crystal  symmetry  system  method  remark  result  experimental value
bare Ru(0001)  -  Cl atom (bonded to 3 Ru of the surface) of the adsorbed product of the step WCl5 → WCl4* + Cl*, coverage 0.99 per nm²  r2SCAN ΔSCF on r2SCAN+rVV10 geometries  its lab check passed, but had no case like this; the product may have lower forms  Cl 2p3/2 binding energy (referenced to the Fermi level, calibrated to one measured line) 198.84 eV  -
germanium (space group Fd-3m) substitutionally doped with indium to 3.4×10²⁰ atoms/cm³ (0.781 atomic percent)  -  neutral dopants arranged periodically, fixed undoped r2SCAN cell, without spin-orbit interaction, Ec evaluated at L  r2SCAN  not checked against measurements  VBM position above EF 0.208 eV; Fermi level position below the conduction band minimum 0.605 eV  -
RhCl3* + AlH2* -> AlH2Cl* + RhCl2* on Al/Rh-terminated RhAl (110)  -  -  r2SCAN+rVV10//rev-vdW-DF2  this method puts whole depositions too far uphill  energy of reaction with all species adsorbed separately -1.54 eV  -
amorphous In-Ga-Zn-O (In:Ga:Zn = 1:2:1)  -  O atom (bonded to 1 In and 2 Ga; 3.53 Å from the defect) at an O vacancy (charge 0; the missing O was bonded to 1 Ga and 3 Zn; nearest metals Zn at 1.5 Å, Zn at 1.6 Å, Zn at 1.6 Å, Ga at 2.7 Å and In at 3.5 Å)  HSE06 on r2SCAN geometries  such values missed their lab check; a learned potential made the glass  ¹⁷O quadrupolar coupling constant C_Q 6.31 MHz  -
rutile TiO2 with 1 In for Ti and 1 Ta for Ti in 8 formula units  -  lowest arrangement found, stress-free, space group P1  HSE06 on r2SCAN+rVV10 geometries  not checked against measurements; functionals give different space groups  calculated energy gap 3.59 eV  -
m-Hf0.5Zr0.5O2 (-101) slab in vacuum (P21/c, 8 cation layers)  -  alternating Hf and Zr planes, 3 O replaced by NH per 35 Å² cell on each surface  r2SCAN on r2SCAN+rVV10 geometries  not checked against measurements  surface formation energy (mean of both faces, relative to the crystal and free NH3 and H2O at 0 K) 2.92 J/m²; excess energy over the bulk monoclinic (P21/c) polymorph and free NH3 and H2O molecules at 0 K 799.3 meV per cation; reaction energy relative to the bare film per O replaced by NH, with NH3 consumed and H2O released (negative if favorable) 1.018 eV  -
Cl atom transfer from adsorbed AlCl4 to the Al-terminated Al3Ta(110) surface, leaving AlCl3*  -  -  optB88-vdW//rev-vdW-DF2  this method puts whole depositions too far uphill  energy of reaction with all species adsorbed separately -0.19 eV  -
CH2CH(a) → CH2C(a) + H(a) on CoAl(110)-Al/Co  -  -  harmonic transition-state theory on optB88-vdW//rev-vdW-DF2  the same calculation in rev-vdW-DF2 missed its lab check on barriers  log₁₀ of the forward rate constant kf (s⁻¹) at 200 °C 10.2; log₁₀ of the forward rate constant kf (s⁻¹) at 300 °C 10.8; log₁₀ of the forward rate constant kf (s⁻¹) at 400 °C 11.2; 300 °C reverse rate constant per site at unit coverages, log10(k/s⁻¹) 5.2  -
unimolecular decomposition of HfCl4(NH3)(g) to HfCl3(NH3)(g) and Cl(g)  -  -  PBE0-D3(BJ)//ωB97X-D3(BJ)  not checked against measurements  D_0 5.12 eV  -
In-Ga-O in the amorphous phase (In:Ga at. ratio 1:2)  -  In atom (with a share of the trapped electrons; neighbours O at 2.02, 2.12 and 2.19 Å; nearest metal Ga at 2.54 Å; 2.08 Å from the defect) at an O vacancy (charge 0; the missing O was bonded to 1 In and 2 Ga; nearest metals Ga at 1.4 Å, Ga at 2.0 Å, In at 2.1 Å, Ga at 3.4 Å and Ga at 3.4 Å)  LAK ΔSCF on r2SCAN geometries  not checked against measurements; a learned potential made the glass  In 3d core-level shift (CLS) from the mean In binding energy in the pristine film -0.38 eV  -
a free-standing (112) film of 8 cation layers cut from tetragonal (P42/nmc) HfO2  -  indexed on a 3.6 × 3.6 × 5.2 Å cell, at -1.5% biaxial strain, bare  one-shot HSE06 on r2SCAN+rVV10 orbitals and geometries  not checked against measurements; it may have no barrier to the lower form; only metastable; the k-mesh can miss a band edge  bulk-referenced electron affinity (average of the two surfaces) 1.68 eV  -
Si2CN4  #41  fluorine dopant on a nitrogen site, 8b site, CN = 1 (C), d_avg = 1.21 Å  HSE06  a further charge may be stable  only stable charge state 0.00 e  -
gaseous TeF4⁻  -  doublet, anion of: tellurium tetrafluoride  ωB97X-D3(BJ)  -  zero-point energy 0.164 eV; min. harmonic vib. freq. 97 cm-1; highest vibrational frequency in the harmonic approximation 514 cm-1  -
the gas-phase ion-pair formation e⁻ + Ge(O)Me → GeO⁻ + CH3⁺ + e⁻  -  -  CCSD(T)//ωB97X-D3(BJ)  not checked against measurements  reaction threshold energy from thermochemistry at 0 K 10.07 eV  -
SrGe2  #164  -  RPBE  -  lattice constant a 4.213 Å; c lattice constant 5.265 Å  a = 4.104, c = 5.165 Å (diffraction)
Mg and Nb co-doped wurtzite GaN (4.17% and 2.08% of cation sites, respectively)  -  fully relaxed Ga45Mg2NbN48 supercell, one special quasi-random structure  r2SCAN+rVV10  -  effective coordination number (ECN) of Ga 4.0; mean bond length around Ga 1.945 Å; effective coordination number (ECN) of Mg 4.0; mean bond length around Mg 2.039 Å; effective coordination number (ECN) of Nb 4.0; mean bond length around Nb 1.950 Å  -
gas-phase dissociation AlMe3(NCMe) → AlMe2(NCMe) + CH3  -  NCMe: acetonitrile  B2GP-PLYP-D3(BJ)//ωB97X-D3(BJ)  not checked against measurements  D_0 3.14 eV  -
gaseous Ga(C7H9O2)3 (C7H9O2 has SMILES CC(=O)C1=C([O-])CCC1)  -  from the crystal with space group P21/c, 4 formula units per primitive cell, hypothetical packing copied from the Al analogue  rev-vdW-DF2  -  net dipole moment 0.52 D; mean distance between bonded gallium and oxygen atoms 1.985 Å  -
the aqueous cleavage of the Si-N bond of Si(NH2)2F-NH2 (a cluster model of silicon nitride) by water  -  3 further explicit waters, in pure water, associative path  ωB97M-V/SMD//B3LYP-D4  this method missed its lab check; the change with temperature is unreliable; ωB97M-V's Si-N barriers are far below those from measured etch rates  Gibbs free energy barrier at 80 °C (largest rise from the reactants or any preceding minimum) 78.8 kJ mol⁻¹; log10 of the reaction rate per bond in 1/s from the Eyring equation for pure water at 80 °C 1.2; Gibbs free energy barrier at 160 °C (largest rise from the reactants or any preceding minimum) 95.7 kJ mol⁻¹; log10 of the reaction rate per bond in 1/s from the Eyring equation for pure water at 160 °C 1.4  -
CO adsorbed on hydroxylated α-Al2O3(0001), with 15.3 bridging OH per nm²  -  coverage 0.73 per nm², intact  r2SCAN+rVV10  -  Bader charge on the adsorbate (net, positive for electron loss) -0.02 e; shift in the local vacuum level above the surface upon adsorption 0.06 eV  -
Cu adatom on Ni(100)  -  -  RPBE  -  minimum adatom–Ni distance at the TS of the lowest-barrier hop 2.34 Å; perpendicular height at the transition state for the most favourable hop, referenced to the clean surface's highest atom 1.91 Å; Bader charge at the saddle point for the most favorable hop 0.05 e; adatom spin moment magnitude (Hirshfeld) at the lowest-barrier hopping saddle point 0.03 Bohr magnetons  -
gas-phase reaction SnCl3(NEtMe) → SnHCl3 + MeN=CHMe  -  -  PBE0-D3(BJ)  not checked against measurements  enthalpy of activation, ΔH‡, at T = 298 K for one step 211.8 kJ mol⁻¹; Δ‡S (one step, 298 K, 1 bar) -3 J/(mol K)  -
gaseous AlMe2Ph⁺  -  doublet, cation of: dimethyl(phenyl)aluminium  ωB97X-D3(BJ)  -  shortest Al–C bond length (central atom to ligand) 1.925 Å; longest Al(center)–C(ligand) distance 2.093 Å; smallest ∠(C–Al–C) 111 degrees; largest C–Al–C bond angle 138 degrees  -
CO⁺ formation by elimination of neutral MnI(CO)3 from gas-phase MnI(CO)4⁺  -  -  ωB97M-V//ωB97X-D3(BJ)  not checked against measurements; far from the other functionals; a ground state's spin is unsure  dissociation energy (T = 0 K) 7.88 eV  -